Computed values

* Sc4InSnC2 (P-6m2, No. 187): WC (remark: doubtful: it includes the strain energy of another functional's geometry) energy of formation -0.69 eV/atom
* PbCdSn2Se4 (Cmme): DFT (PBEsol) density 6.992 g/cm³, mean distance to the nearest neighbour 2.895 Å, lattice constant a 8.387 Å, lattice constant b 11.76 Å, lattice constant c 8.406 Å
* Hg3ZnS3Te (Pm, No. 6): mBJ onset of strong absorption (10 per μm) 2.509 eV, reflectance at 589 nm 22.50 %, refractive index at 589 nm 2.763, extinction coefficient at 589 nm 0.317, refractive index at 193 nm 2.459, extinction coefficient at 193 nm 1.282
* Pt7Cu (Fm-3m, No. 225), under an applied pressure of 2.5 GPa: WC density of states within about 0.2 eV of the Fermi level 1.196 states/eV per atom
* B20 RuGe, uniaxial ε_[001] = +1.5%, ε_⊥ = 0: TASK (remark: doubtful: the gap is so narrow that the bands may be crossed or inverted) computed smallest direct gap 0.298 eV; vs observed: unstrained RuGe (B20 cubic, P213): band gap = 0.15 eV (ceramic, electrical resistivity)
* neptunium disilicide (C2/c, No. 15): DFT (LDA) energy of formation -0.12 eV/atom
* C2As2F12N2Te4 (P21/c), at 2 GPa: DFT (LDA) mean electron mass 1.54 m_e
* Sb2Se2Te (R-3m, No. 166): r2SCAN+D3(BJ) volume 28.8 Å³/atom; vs observed: Sb2Se2Te (R3m): volume = 28.79 Å³/atom (diffraction)
* Mg2SnSiN4 (I-42m, No. 121), uniaxial ε_[001] = +1%, ε_⊥ = 0: vdW-DF2 median energy of the optical transitions 7.107 eV
* TlSnSbBr6 (P312): DFT (PBEsol) (remark: doubtful) mean electron mass 0.50 m_e
* CrIrPd6 (P4/mmm, No. 123): PET-OMat-S (machine-learned potential) bulk modulus 115 GPa
* Ti2Cu2Co2ZnAl (P-4m2, No. 115), lattice fixed to that of Ti2Ir2Co2ZnAl: DFT (r2SCAN) elastic constant C33 169.0 GPa, elastic constant C44 82.86 GPa, Poisson's ratio (Hill average) 0.320, longitudinal speed of sound in a polycrystal 5.507 km/s, transverse speed of sound in a polycrystal 2.835 km/s, elastic Debye temperature 398.4 K
* Mn5FeC2 (Pmn21, No. 31), under an applied pressure of 6 GPa: MS0 computed band gap 0.00 eV
* TiNiGe (P-62m, No. 189), under biaxial strain of +1.6% in the (10-10) plane: hybrid DFT (HSE06) computed band gap 0.00 eV
* HfPtSnS6 (Cm): r2SCAN+D3(BJ) hole mass (harmonic mean over directions) 1.216 m_e
* TiCo5 (F-43m, No. 216), under biaxial strain of +0.75% in the (001) plane: DFT (PBEsol) volume 11.4 Å³/atom
* chromium diphosphide (P63/mmc, No. 194): DFT (r2SCAN) mean electron mass 0.65 m_e
* Cd6MgZnS6Se2 (Fmm2): GLLB-SC computed band gap 2.33 eV
* USbS (P4/nmm): DFT (PBEsol) net moment 0.84 μB/atom
* SiSeO (P31, No. 144): GLLB-SC mean electron mass 0.48 m_e
* kesterite CZTSe, uniaxial ε_[100] = -3%, ε_⊥ = 0: DFT (r2SCAN) energy relative to the unstrained cell 6.011 meV/atom, uniaxial stress, positive in tension -2.708 GPa
* SnIBr2 (C2/m, No. 12): HSE06+D3 volume 47.2 Å³/atom
* magnesium orthostannate (C2/m, No. 12), uniaxial ε_[100] = +1.5%, ε_⊥ = 0: DFT (r2SCAN) mean electron mass 0.32 m_e
* ordered CdS0.75Se0.25 (Pmn21, No. 31): PET-OMat-S (machine-learned potential) volume 27.1 Å³/atom
* MnNi5Zn6 (Immm, No. 71): SevenNet-0 (machine-learned potential) energy of formation -0.19 eV/atom
* Pd3Ni13 (P-6m2, No. 187): PBEsol+DMFT computed band gap 0.00 eV
* niobium (Im-3m, No. 229), under biaxial strain of +1.6% in the (110) plane: TM density of states within about 0.2 eV of the Fermi level 1.551 states/eV per atom, mean Fermi velocity 5.418 10⁵ m/s, energy relative to the unstrained cell 3.803 meV/atom, mean in-plane stress, positive in tension 2.171 GPa
* C4H10O (P1, No. 1): DD-PBE0 computed band gap 10.09 eV
* zinc tetraborate (Cmcm, No. 63): SevenNet-0 (machine-learned potential) shear modulus (Hill average) 113.3 GPa, Young's modulus (Hill average) 288.1 GPa, Poisson's ratio (Hill average) 0.271, longitudinal speed of sound in a polycrystal 9.582 km/s, transverse speed of sound in a polycrystal 5.371 km/s, elastic Debye temperature 898.5 K
* UPt4B (P6/mmm, No. 191), under biaxial strain of +1% in the (11-20) plane: hybrid DFT (HSE06) volume 16.3 Å³/atom
* HfRuRhIn (P-43m), -1.5% biaxial strain in the (111) plane: DFT (PBEsol) volume 15.9 Å³/atom
* Au2CuAlTe4 (Aem2, No. 39), under an applied pressure of 1.5 GPa: DFT (r2SCAN) density of states within about 0.4 eV of the Fermi level 0.506 states/eV per atom